Calculated properties

| formula | symmetry | case | method | remark | result | expt. |
|---|---|---|---|---|---|---|
| Ca2ScIn2GaO8 | P21/m | - | HSE06 | - | net magnetic moment 0.00 μB per atom | - |
| cubic Al2Ca3O12Si3 | #230 | - | r2SCAN | - | shear modulus 109 GPa; Young's modulus 269 GPa | shear modulus 104 GPa (garnet) |
| HgCdTe2 | R3m | - | r2SCAN | - | lattice thermal conductivity along a at 300 K by the Boltzmann equation in r2SCAN 1.33 W/(m K); lattice thermal conductivity along b at 300 K by the Boltzmann equation in r2SCAN 1.33 W/(m K); lattice thermal conductivity along c at 300 K by the Boltzmann equation in r2SCAN 1.18 W/(m K); free path beyond which half of the heat is carried at 300 K by the Boltzmann equation in r2SCAN 31.7 nm; mean lattice thermal conductivity with one isotope of each element at 300 K by the Boltzmann equation in r2SCAN 1.28 W/(m K); share of the heat-carrying phonons' scattering that is by four-phonon collisions at 300 K by the Boltzmann equation in r2SCAN 41.8 % | - |
| UCoC2 | P4/nmm | - | PBEsol, at 300 K with vibrations | - | volume at 300 K with vibrations by PBEsol 10.75 Å³ per atom | - |
| tetragonal O6TiV2 | #136 | (110) facet | r2SCAN | - | work function 5.67 eV | - |
| LiSm3SnS7 | P63 | - | HSE06 | 4f levels left out | calculated band gap 3.04 eV | - |
| LiGaGe6 | P61 | - | HSE06 | - | calculated least direct gap 1.41 eV | - |
| trigonal B6C6Na5 | #162 | - | r2SCAN | - | formation energy -0.09 eV per atom | - |
| orthorhombic Ga2Zr | #65 | - | r2SCAN | - | bulk modulus 109 GPa | - |
| La2NiO4 | P42/ncm | temperature: 300 | Boltzmann equation in PET-OMat, on a structure that the potential relaxed and DFT didn't | - | mean lattice thermal conductivity at 300 K by the Boltzmann equation in a learned potential 2.09 W/(m K); lattice thermal conductivity in its best direction at 300 K by the Boltzmann equation in a learned potential 2.12 W/(m K); lattice thermal conductivity in its worst direction at 300 K by the Boltzmann equation in a learned potential 2.08 W/(m K); ratio of the best direction's lattice thermal conductivity to the worst's at 300 K by the Boltzmann equation in a learned potential 1.02; mean lattice thermal conductivity with one isotope of each element at 300 K by the Boltzmann equation in a learned potential 2.09 W/(m K); mean width of the phonons, as a share of their frequency, at 300 K by the Boltzmann equation in a learned potential 6.12 % | - |
| orthorhombic GeHfTe4 | #36 | - | HSE06 | - | calculated least direct gap 0.76 eV | - |
| trigonal O18Sn5Ti4 | #150 | - | HSE06, on the structure from r2SCAN, of the electrons alone, at long wavelengths | - | birefringence in HSE06 0.044; refractive index in HSE06 2.195 | - |
| tetragonal Ag2MgTe2 | #137 | - | DD-r2SCANH with spin-orbit coupling | - | excess of the least direct gap over the band gap by DD-r2SCANH 0.00 eV | - |
| tetragonal BiIn4Te2 | #141 | (211) facet | r2SCAN+rVV10 | - | surface energy 0.36 J/m² | - |
| tetragonal AsBiSb2 | #99 | - | r2SCAN+rVV10 | - | net magnetic moment 0.00 μB per atom | - |
| rosiaite-type CaO6Sb2 | - | - | DD-r2SCANH with spin-orbit coupling | - | excess of the least direct gap over the band gap by DD-r2SCANH 0.31 eV | - |
| hexagonal ordered Ga0.5Al1.5Se3 | #168 | - | r2SCAN | - | formation energy -0.89 eV per atom | - |
| tetragonal BiO4V | #121 | - | r2SCAN | - | calculated band gap 2.98 eV | - |
| orthorhombic GeKMgNaO4 | #29 | - | r2SCAN+rVV10 | - | volume 13.8 Å³ per atom | - |
| rhombohedral ordered Ga0.5Al0.5Sb | #160 | - | HSE06+D3 | - | formation energy -0.18 eV per atom | - |
| tetragonal CuGaGeTe4 | #82 | temperature: 300 | derived from AMSET without the carriers' screening of phonons (r2SCAN's bands fitted to HSE06's, with spin-orbit coupling), and from the phonons' Boltzmann equation (r2SCAN) | - | peak figure of merit with electrons at 600 K for the lattice scaled from 300 K 0.4 | - |
| trigonal O3Sc2 | #164 | - | r2SCAN | without LO-TO splitting | highest zone-center phonon frequency 561 cm⁻¹ | O3Sc2 (Ia-3): highest zone-centre phonon 669 cm⁻¹ (powder, Raman) |
| rhombohedral O5Sn3Ti | #146 | - | TASK | - | calculated excess of the least direct gap over the band gap in TASK 0.31 eV | - |
| hexagonal AsHTh | #187 | - | r2SCAN | - | volume 19.0 Å³ per atom | - |
| Ta2O3Cl3 | Amm2 | gap: G0W0, wavelength: 428, thickness: 500 | r2SCAN with independent particles and G0W0's gap, where absorption reaches 1 per μm | by direct transitions alone, 0.69 eV above the indirect gap | photon energy at which absorption reaches 1 per μm 2.94 eV | - |
| HP-Bi2O3 | - | - | r2SCAN | - | formation energy -1.25 eV per atom | Bi2O3 (P21/c): formation enthalpy -573.9 kJ/mol |
| FeOBr | Pmmn | - | r2SCAN+U | - | net magnetic moment 0.00 μB per atom | - |
| rhombohedral AlC2NSi2 | #160 | - | r2SCAN | - | formation energy -0.71 eV per atom | - |
| triclinic CeHf3O8 | #2 | (11-2) facet | r2SCAN | - | ionization potential 6.89 eV | - |
| tetragonal CaO4S | #141 | - | a learned potential, harmonic, on a structure that the potential relaxed and DFT didn't | - | lowest optical phonon at Γ (negative if imaginary) by a learned potential 87 cm⁻¹; highest phonon at Γ without the LO shift by a learned potential 1177 cm⁻¹; lowest phonon among the waves that double the cell (negative if imaginary) by a learned potential 61 cm⁻¹; most imaginary phonon (negative, or 0 if there is none) by a learned potential 0 cm⁻¹; top of the phonon spectrum by a learned potential 1287 cm⁻¹; mean phonon frequency by a learned potential 509 cm⁻¹ | CaO4S (Cmcm): highest zone-centre phonon 1160 cm⁻¹ (Raman) |
| rhombohedral As3Cd3Hg3Se12SnTl | #146 | (10-10) facet | r2SCAN+rVV10 | - | surface energy 0.50 J/m² | - |
| rhombohedral ordered In0.5Ga0.5Se | #160 | carriers: electrons, per-atom: 0.05 | r2SCAN | - | superconducting temperature with 0.05 electrons per atom in r2SCAN 3.6 K; superconducting temperature by anisotropic theory with 0.05 electrons per atom in r2SCAN 3.5 K; electron-phonon coupling λ with 0.05 electrons per atom in r2SCAN 0.74; logarithmic mean energy of the phonons that couple with 0.05 electrons per atom in r2SCAN 8.6 meV | - |